Computed values

CdPbS$_{2}$ (I4/mcm, tetragonal) by DFT-r2SCAN => formation energy from the elements -0.60 eV atom⁻¹
BaFe$_{2}$P$_{2}$ (I4/mmm, tetragonal) by DFT-PBEsol => density of states within about 0.2 eV of the Fermi energy 0.512 states/eV per atom
GeN$_{4}$PbSi (I2$_{1}$2$_{1}$2$_{1}$, orthorhombic) by TASK => m$_{e}$* 0.21 mₑ
NbO$_{8}$Ti$_{3}$ (C222, orthorhombic) by DFT-PBE => formation energy from the elements -2.95 eV atom⁻¹
Hf$_{2}$MoN$_{4}$Nb (P-6m2, hexagonal) by PET-OMAD-S (machine-learned potential) => softest optical mode frequency at q = 0 (negative if unstable) 82.79 1/cm
AlCo$_{2}$Ta (P4/mmm, tetragonal) by WC => density of states within about 0.2 eV of the Fermi energy 0.721 states/eV per atom, average electron speed at the Fermi level 3.738 10⁵ m/s
HfZr2TiSe8 (I-42m) by SevenNet-0+D3(BJ) (machine-learned potential) => formation energy from the elements -1.15 eV atom⁻¹
Sn2SSe3 (P2/m), +3.6% biaxial strain in the (001) plane, other dimensions held by optB88-vdW (remark: doubtful: the gap is so narrow that the bands may be inverted) => direction-averaged hole mass m$_{h}$ (harmonic mean) 0.482 mₑ
CrHfN$_{3}$Ti (Imm2, orthorhombic), (001) biaxial strain, ε = -1% by BLYP => density of states within about 0.2 eV of the Fermi energy 0.355 states/eV per atom, spin polarisation of the electronic states near the Fermi level -24.52 %, largest on-site spin moment 2.077 μ_B
hcp Co (P6$_{3}$/mmc, hexagonal) by DFT-PBE (remark: without LO-TO splitting) => ω$_{max}$(Γ) 236 1/cm
AsCu$_{3}$S$_{4}$ (P-43m, cubic) by DFT-PBEsol => volume per atom 17.0 Å3/atom; vs experimental value: AsCu3S4 (Pmn21): volume 18.27 Å³/atom (diffraction)
Co$_{3}$PtSi$_{8}$ (Cmmm, orthorhombic), pressurized to 4 GPa by DFT-PBE => volume per atom 13.3 Å3/atom
AlGa$_{3}$P$_{4}$ (P-43m, cubic) by DFT-PBEsol => calculated E$_{g}$^dir 1.517 eV
I$_{2}$Li$_{4}$Se$_{2}$Sr (P4/mmm, tetragonal), shear strain of +3% between the [001] and [100] directions by DFT-PBEsol => energy relative to the unstrained structure 0.576 meV atom⁻¹, shear stress 0.224 GPa
NbO$_{5}$Ta (Pmm2, orthorhombic) by DFT-PBE => longest center-to-vertex distance in the Nb coordination polyhedron 2.228 angstrom
corundum-type In$_{2}$O$_{3}$, shear strain of +4.5% between the [1-100] and [0001] directions by DFT-PBEsol => calculated E$_{g}$^dir 1.154 eV; vs experimental value: unstrained In2O3 (Ia-3): band gap 2.95 eV (ceramic, diffuse reflectance)
Co$_{2}$FeNi (Cmmm, orthorhombic), (001) biaxial strain, ε = -1.5% by DFT-PBE => volume per atom 10.9 Å3/atom
FeNbTe$_{4}$ (Pm, monoclinic), (001) biaxial strain, ε = -3% by rev-vdW-DF2 => longest center-to-vertex distance in the Fe coordination polyhedron 2.961 angstrom, (001) out-of-plane strain 3.082 %
NbSe$_{2}$, two-dimensional structure, uniaxial strain of +1% parallel to the shortest primitive vector by DFT-PBE (remark: without LO-TO splitting) => ω$_{max}$(Γ) 296 1/cm
CInZr$_{2}$ MAX phase by revPBE => density of states within about 0.2 eV of the Fermi energy 0.286 states/eV per atom
CNbP (R-3m, rhombohedral) by DFT-r2SCAN => calculated band gap E$_{g}$ 0.00 eV
Sb$_{2}$SnTe$_{4}$, two-dimensional structure by DFT-r2SCAN => m$_{e}$* 0.09 mₑ
AsNbSe$_{8}$Tl$_{6}$ (P-43m, cubic) by DFT-PBE => volume per atom 32.4 Å3/atom
Ge2ZrSnO6 (Amm2) by SevenNet-l3i5 (machine-learned potential) => volume per atom 14.4 Å3/atom